Simulation summary

Task: estimate the rSCAN result for CdTe2 in Pa-3.
Answer: computed band gap 0.69 eV
When CdTe2 (Pa-3) is measured, the band gap is 1.08 eV (film, indirect gap).

Task: estimate the MS2 result for L11 CuPt in R-3m (remark: doubtful).
Answer: density of states within about 0.2 eV of the Fermi level 0.423 states/eV per atom

Q: What does optB86b-vdW give for Al2Pt in I4/mcm?
A: The volume is 16.3 Å³/atom.
When Al2Pt (Fm-3m) is measured, the volume is 17.20 Å³/atom (diffraction).

Q: What does vdW-DF-cx give for BaMnGe in P4/nmm (-1.6% biaxial strain in the (001) plane)?
A: The magnetic moment is 0.00 μB/atom.

Task: estimate the hybrid DFT (HSE06) result for Ba2SrWO6 in R-3 (+1% uniaxial strain along [0001]).
Answer: computed smallest direct gap 4.447 eV

Q: What does GW (G0W0 from PBE) give for In2GaAlO6 in R3 (+3% uniaxial strain along [11-20])?
A: The computed band gap is 3.51 eV.

Task: estimate the DFT (PBEsol) result for ScBN2 in P3m1.
Answer: hole mass (harmonic mean over directions) 0.983 m_e

Q: What does DFT (LDA) give for TiWSi4 in F222?
A: The formation energy is -0.53 eV/atom.